We ran WC on hexagonal Co₃Ag (P6̄m2, hexagonal) and found that its net moment is 1.2 μB per atom.
When AlAgTe2 (P-421m) is calculated with DFT-r2SCAN, the volume is 26 Å³ per atom. Experimentally, AlAgTe2 (I-42d) has a volume of 29.31 Å³/atom (diffraction).
When monoclinic Sc₂In₂AlGaN₆ (Cm, monoclinic) is calculated with DFT-PBE, the volume is 14 Å³ per atom.
We ran SCAN on trigonal Si₃CGe₂ (P3m1, trigonal) (+3% equibiaxial strain in (0001)) and found that its volume is 18 Å³ per atom.
We ran DFT-r2SCAN on C14 Laves phase ThMn2 (P63/mmc) (+1.5% shear strain between [0001] and [1-100]) and found that its net moment is 2.1 μB per atom.
When hexagonal Cu₃V₂Sb₄ (P6₃/mmc, hexagonal) is calculated with DFT-PBE, the volume is 19 Å³ per atom.
We ran DFT-PBE on NaCl-type CuCl and found that its calculated smallest direct gap is 1.827 eV. As measured, CuCl (F-43m) has a band gap of 3.4 eV.
We ran SevenNet-0 (machine-learned potential) on HfTi3NbN5 (R3m) (remark: without LO-TO splitting) and found that its top optical phonon is 570 cm⁻¹.